First-principles data

tetragonal ordered Cs0.75Rb0.25MgP in I4mm, No. 107 / GGA-PBEsol / E_f: -0.7 eV per atom
monoclinic Zn4Mg2Se2S3Te in Cm, No. 8 / MACE-MPA-0 (machine-learned potential) / G_H: 21.78 GPa / modulus of elasticity (Hill average): 57.27 GPa / highest Gamma-point phonon wavenumber of the calculated cell: 337.3 cm⁻¹ / mixing energy relative to Mg2Zn4Se5Te and Mg2Zn4S5Te in the Cm structure: -2.642 meV/atom / Voigt-Reuss-Hill Poisson ratio ν_VRH: 0.315 / longitudinal wave speed c_L in a polycrystal: 4.489 km/s
Hf3Ti2N5 in I4/mmm / HISS / density of electronic states g(E) within roughly 0.2 eV on either side of the Fermi level: 0.322 states/eV per atom
orthorhombic SnY3Te2 in Immm, No. 71 / PET-OMat-S (machine-learned potential) / bulk modulus B: 57 GPa
hexagonal GaRuSc in P-62m, No. 189, neutral Ga vacancy (V_Ga) (next to 3 Ru and 6 Sc), supercell of 27 atoms / r²SCAN / mean outward relaxation of the nearest neighbours around the defect: -0.077 Å / maximum atomic displacement in the host lattice: 0.184 Å
rhombohedral CdRb2Se2O6 in R-3m, No. 166 / DD-r2SCANH / calculated largest energy gap near the Fermi level: 7.132 eV / calculated energy of the lowest unoccupied state relative to the highest occupied state: 7.132 eV [observed: band gap 4.75 eV (powder, UV-vis diffuse reflectance)]
KGeF3 in P21/m / SevenNet-l3i5+D3(BJ) (machine-learned potential) (remark: without LO-TO splitting) / ω_max(Γ): 450 cm⁻¹
Hf10Ga6C in P-31m, (10-11) surface, 8.7 Å film / r²SCAN / ⟨d_NN⟩: 2.539 Å / geometric slab thickness excluding atomic radii: 7.940 Å / separation of the closest pair of atoms: 2.116 Å
HfTaW2Si2 in Fmm2, (110) surface, 4.4 Å film / HSE / WF: 4.0 eV
Zr6NbRh5 in Immm, (001) surface, 20.6 Å film / HSE / calculated electronic band gap: 0.0 eV
tetragonal MoWNb (110) surface in I4mm, No. 107, 11.2 Å slab / N12 / calculated electronic band gap: 0.0 eV
rhombohedral Rh4NiFe15Ta4 in R3m, No. 160 / r²SCAN / density of electronic states g(E) within roughly 0.4 eV on either side of the Fermi level: 0.814 states/eV per atom / spin polarisation near the Fermi level: -44.99 % / largest local spin magnetic moment μ_spin: 2.633 Bohr magnetons